Calculated properties

compound	space group	case	theory	computed bandgap [eV]	experiment
alpha-PtO2	P-3m1	free-standing 2D crystal, 2 ML	r²SCAN+D3(BJ)	1.81	PtO2 (P-3m1): band gap 1.8 eV (nanostructure, quoted from Jin et al.)
L12 MnNi3	Pm-3m	(111) surface, 8.2 Å film	RPBE	0.00	bulk MnNi3 (ordered fcc, Pm-3m): band gap 0 eV (metallic, no gap)